We ran GGA-PBEsol on antiperovskite Co4N (-2% uniaxial strain along [001]) and found that its atomic volume is 10 Å³ per atom.
When CS2 (P42/mnm) (at 0.5 GPa) is calculated with rVV10, the atomic volume is 24 Å³ per atom.
When GaAl2B5N8 (P3m1) is calculated with rVV10, the atomic volume is 11 Å³ per atom.
We ran HSE on RuTi3Al4 (P4/mmm) and found that its atomic volume is 15 Å³ per atom.
When BaAl4O7 (C2/c) (+3.6% uniaxial strain along [001]) is calculated with MACE-MPA-0 (machine-learned potential), the atomic volume is 15 Å³ per atom.
When C10H10O4S2 (P-1) is calculated with SevenNet-l3i5+D3(BJ) (machine-learned potential) (remark: doubtful: it relaxed to a cell whose proportions differ from the given one's by over 8%), the atomic volume is 10 Å³ per atom. In experiments on C10H10O4S2 (P-1), the volume is 10.29 Å³/atom (296 K, diffraction).
When In3AlN2P2 (Cm) is calculated with r²SCAN, the atomic volume is 19 Å³ per atom.
We ran GGA-PBEsol on eta-AuSn4 (Ccce) (+2.4% uniaxial strain along [100]) and found that its atomic volume is 25 Å³ per atom. In the lab, unstrained AuSn4 (Aea2) shows a volume of 24.84 Å³/atom (diffraction).
We ran MACE-MPA-0 (machine-learned potential) on Ca3YNP2 (Immm) and found that its atomic volume is 22 Å³ per atom.
We ran PET-OMAD-S+D3(BJ) (machine-learned potential) on KBiSSe (P2/m) and found that its atomic volume is 27 Å³ per atom.
We ran HSE on FeSeO (P2_1/c) (at 20 GPa) and found that its atomic volume is 11 Å³ per atom.
When Ca3MgW4O16 (C2) is calculated with GGA-PBEsol, the atomic volume is 12 Å³ per atom.
When Zr8In4Cd3Ga (I4/mmm) is calculated with PET-OMAD-S (machine-learned potential), the atomic volume is 21 Å³ per atom.
When Ga4Al2PSb5 (R3) (-4.5% biaxial strain in the (10-10) plane) is calculated with HSE, the atomic volume is 26 Å³ per atom.
When WMo2Se4Te2 (P3m1) (+3.6% uniaxial strain along [11-20]) is calculated with rev-vdW-DF2, the atomic volume is 23 Å³ per atom.
When ordered Fe5Sn0.5Ge0.5 (C2/m) is calculated with GGA-PBEsol, the atomic volume is 12 Å³ per atom.
We ran HSE on Y4Zn4AlPb (P4/m) (-0.8% biaxial strain in the (100) plane) and found that its atomic volume is 23 Å³ per atom.
When Pd3Ni3Ag2AuSn6 (R3) (+2% biaxial strain in the (10-10) plane) is calculated with HSEsol, the atomic volume is 18 Å³ per atom.
We ran r²SCAN on V2Ga3Si (Fdd2) and found that its atomic volume is 16 Å³ per atom.
We ran PET-OMat-S (machine-learned potential) on MoAs2 (Cmc2_1) (-1% biaxial strain in the (001) plane) and found that its atomic volume is 17 Å³ per atom. Experiment gives unstrained MoAs2 (C2) a volume of 16.77 Å³/atom (diffraction).
When Ba2PtCuSb2 (P-6m2) is calculated with MACE-MPA-0 (machine-learned potential), the atomic volume is 30 Å³ per atom.
We ran SCAN on RuAl2 (I4/mmm) and found that its atomic volume is 14 Å³ per atom.
When BiF3 (Cmcm) is calculated with optB88-vdW, the atomic volume is 14 Å³ per atom. Experimentally, BiF3 (Fm-3m) has a volume of 12.09 Å³/atom (295 K, diffraction).
When RbK7O4 (Imm2) is calculated with MACE-MPA-0 (machine-learned potential), the atomic volume is 27 Å³ per atom.
When Rb3TaSe4 (I-43m) is calculated with SCAN, the atomic volume is 36 Å³ per atom.
When W2MoCo3 (Pmm2) (-1.2% biaxial strain in the (010) plane) is calculated with HSE, the atomic volume is 13 Å³ per atom.
We ran PET-OMat-S (machine-learned potential) on Zr2IrNi3Si4 (P-4m2) (-0.5% biaxial strain in the (001) plane) and found that its atomic volume is 14 Å³ per atom.
When C2Br3N (P2_1/c) (at 1.5 GPa) is calculated with PET-OMat-S+D3(BJ) (machine-learned potential), the atomic volume is 23 Å³ per atom.
When InGa3N2As2 (R3m) is calculated with r²SCAN, the atomic volume is 18 Å³ per atom.
We ran HSE on wurtzite InAs (+3% uniaxial strain along [0001]) (remark: doubtful: the result may have an error that comes from the set-up or the analysis) and found that its atomic volume is 29 Å³ per atom. When unstrained InAs (F-43m) is measured, the volume is 27.79 Å³/atom (diffraction).
When UCo4Sn (F-43m) is calculated with LDA, the atomic volume is 13 Å³ per atom.
We ran GGA-PBEsol on γ-TaNO (-1.6% biaxial strain in the (100) plane) and found that its atomic volume is 13 Å³ per atom. Experimentally, unstrained TaNO (C2/m) has a volume of 13.51 Å³/atom (diffraction).